compound; space group; functional; result; lab value
rhombohedral HfSe2; R-3m, no. 166; GW (G₀W₀@r2SCAN); "calculated smallest valence-to-conduction band separation at the same k-point 2.53 eV; Z_VBM 0.77; QP renormalization factor Z_CBM 0.77; calculated band-gap energy (incl. SOC) 1.21 eV; calculated Eg^dir (with SOC) 2.30 eV"; "HfSe2 (1T, P-3m1): smallest direct gap 2.02 eV (reflectivity); HfSe2 (P-3m1): band gap 1.1 eV"
monoclinic In2PaI4Cl2; C2/m, no. 12; r2SCAN+rVV10 shifted to the HSE06 gap; "direct absorption edge (α = 1 μm⁻¹) 4.19 eV; calculated absorption onset relative to the band gap 1.27 eV; direct absorption edge (α = 10 μm⁻¹) 5.04 eV; linear absorption coefficient (direct transitions, 589 nm) 0.00 per μm; limiting efficiency of a 0.5-micrometre-thick solar cell based on the direct absorption spectrum 1.1 %"; -